| Formula | Symmetry | Functional | Result | experimental value |
|---|---|---|---|---|
| cubic La₃YO₆ | Ia3̄ | Boltzmann equation in r²SCAN | relative coherence contribution to the lattice thermal conductivity at 300 K (BTE, r2SCAN) 9.61 %; max-to-min anisotropy ratio of the phonon thermal conductivity at 300 K from r²SCAN BTE calculations 1.00; lattice thermal conductivity along the least conductive direction at 300 K (BTE, r2SCAN) 6.42 W/m·K; mode-averaged phonon linewidth normalized by frequency at 300 K with the r2SCAN meta-GGA 2.1 %; average lattice thermal conductivity at 300 K from the Boltzmann transport equation with r2SCAN 6.42 W/m·K | - |
| CuPdSbS3 | P212121 | Boltzmann equation in r²SCAN | relative coherence contribution to the lattice thermal conductivity at 300 K (BTE, r2SCAN) 4.45 %; max-to-min anisotropy ratio of the phonon thermal conductivity at 300 K from r²SCAN BTE calculations 1.64; lattice thermal conductivity along the least conductive direction at 300 K (BTE, r2SCAN) 2.63 W/m·K; mean relative spectral width of the phonon modes at 300 K from Boltzmann transport theory at the r²SCAN level 1.54 %; directionally averaged lattice contribution to the thermal conductivity at 300 K (DFT, r2SCAN) 3.2 W/m·K | - |
| orthorhombic ZnSnAsP | I2₁2₁2₁ | Boltzmann equation in r²SCAN | relative coherence contribution to the lattice thermal conductivity at 300 K (BTE, r2SCAN) 0.39 %; max-to-min anisotropy ratio of the phonon thermal conductivity at 300 K from r²SCAN BTE calculations 1.10; lattice thermal conductivity along the least conductive direction at 300 K (BTE, r2SCAN) 22.66 W/m·K; mean relative spectral width of the phonon modes at 300 K from Boltzmann transport theory at the r²SCAN level 0.86 %; directionally averaged lattice contribution to the thermal conductivity at 300 K (DFT, r2SCAN) 23.9 W/m·K | ZnSnAsP (alloy, I-42d): thermal conductivity 2.3 W/(m K) (300 K, flash thermal diffusivity) |
| monoclinic SrCaCoN₂ | C2/m | Boltzmann equation in r²SCAN | relative coherence contribution to the lattice thermal conductivity at 300 K (BTE, r2SCAN) 5.37 %; mode-averaged phonon linewidth normalized by frequency at 300 K with the r2SCAN meta-GGA 2.5 % | - |
| trigonal Sr₂In₂S₅ | P3̄m1 | Boltzmann equation in r²SCAN+rVV10 | relative coherence contribution to the lattice thermal conductivity at 300 K (BTE, r2SCAN) 2.07 %; max-to-min anisotropy ratio of the phonon thermal conductivity at 300 K from r²SCAN BTE calculations 4.27; lattice thermal conductivity along the least conductive direction at 300 K (BTE, r2SCAN) 1.69 W/m·K; mean relative spectral width of the phonon modes at 300 K from Boltzmann transport theory at the r²SCAN level 1.81 %; average lattice thermal conductivity at 300 K (r2SCAN, dispersion-corrected for layered and chain structures) 5.37 W/m·K | - |
| LiGe2N3 | Cmc21 | Boltzmann equation in r²SCAN | relative coherence contribution to the lattice thermal conductivity at 300 K (BTE, r2SCAN) 0.35 %; max-to-min anisotropy ratio of the phonon thermal conductivity at 300 K from r²SCAN BTE calculations 1.47; lattice thermal conductivity along the least conductive direction at 300 K (BTE, r2SCAN) 41.94 W/m·K; mean relative spectral width of the phonon modes at 300 K from Boltzmann transport theory at the r²SCAN level 0.43 %; average lattice thermal conductivity at 300 K from the Boltzmann transport equation with r2SCAN 52.44 W/m·K; average lattice thermal conductivity at 300 K for a grain size of 20 nm (r2SCAN) 8.97 W/m·K | - |
| tetragonal ZnAl₂GeN₄ | I4̄2m | Boltzmann equation in r²SCAN | relative coherence contribution to the lattice thermal conductivity at 300 K (BTE, r2SCAN) 0.23 %; max-to-min anisotropy ratio of the phonon thermal conductivity at 300 K from r²SCAN BTE calculations 1.11; lattice thermal conductivity along the least conductive direction at 300 K (r2SCAN) 73.65 W/m·K; mean relative spectral width of the phonon modes at 300 K from Boltzmann transport theory at the r²SCAN level 0.43 %; average lattice thermal conductivity at 300 K from the Boltzmann transport equation with r2SCAN 79.28 W/m·K | - |
| tetragonal Cu₂BeGeTe₄ | I4̄ | Boltzmann equation in r²SCAN+rVV10 | relative coherence contribution to the lattice thermal conductivity at 300 K (BTE, r2SCAN) 0.46 %; max-to-min anisotropy ratio of the phonon thermal conductivity at 300 K from r²SCAN BTE calculations 1.08; lattice thermal conductivity along the least conductive direction at 300 K (BTE, r2SCAN) 12.02 W/m·K; mean relative spectral width of the phonon modes at 300 K from Boltzmann transport theory at the r²SCAN level 0.95 %; average lattice thermal conductivity at 300 K from the Boltzmann transport equation with r2SCAN 12.65 W/m·K; average lattice thermal conductivity at 300 K for a grain size of 20 nm (r2SCAN+rVV10) 2.37 W/m·K | - |